Formula  Symmetry  Case  Functional  Bulk elastic modulus [GPa]  measured
CuAuSn  I4/mmm, no. 139  -  PET-OMAD-S (machine-learned potential)  102  -
YCuAs2  P4/nmm  -  DFT (PBEsol)  100  -
RbLuS2  R-3m  -  DFT (PBEsol)  49  -
fcc lanthanum metal  Fm-3m, no. 225  -  DFT (PBEsol)  27  bulk modulus 24.8 GPa (fcc)
TaVN  P4/nmm, no. 129  -  r2SCAN meta-GGA  297  -
Mo2Al3  I4/mmm, no. 139  -  PET-OMAD-S (machine-learned potential)  144  -
B2 HfRu  Pm-3m  -  DFT-LDA  235  -
Nb2Mo  P-3m1, no. 164  -  r2SCAN meta-GGA  201  -
TaTiAl2  P4/mmm, no. 123  superlattice, 1/1 stacking  r2SCAN meta-GGA  143  -
defect chalcopyrite zinc selenogallate  -  -  DFT (PBEsol)  43  ZnGa2Se4 (defect stannite, I-42m): bulk modulus 47 GPa (powder, 300 K, high-pressure X-ray diffraction)
Rb3VO8  I-42m, no. 121  -  PET-OMAD-S (machine-learned potential)  34  -
rock-salt BaSe  Fm-3m  -  DFT-LDA  44  bulk modulus 39.6 GPa (298 K, isothermal)